Computed values

Formula  Symmetry  System  Functional  Result  experiment
cubic PrO2  -  at 8 GPa  PET-OMat-S (machine-learned potential)  lowest optical phonon at the zone centre (negative if imaginary) 262.6 cm⁻¹  -
rhombohedral silver chromium sulfide AgCrS2  R3m, No. 160  -  DFT (PBEsol)  lattice constant a 3.476 Å; lattice constant c 20.00 Å; density 5.334 g/cm³; mean distance to the nearest neighbour 2.374 Å; shortest distance from Cr to its first shell of neighbours 2.354 Å; longest distance from Cr to its first shell of neighbours 2.406 Å  a = 3.488, c = 20.414 Å (4 K, diffraction)
cubic LaScO3  -  -  rev-vdW-DF2  energy relative to the P2/m structure -18.85 meV/atom  -
orthorhombic ordered Sn0.5Si0.5O2  Cmmm, No. 65  +6.75% shear strain between [001] and [010]  HSE06@PBE  calculated smallest direct gap 4.132 eV  -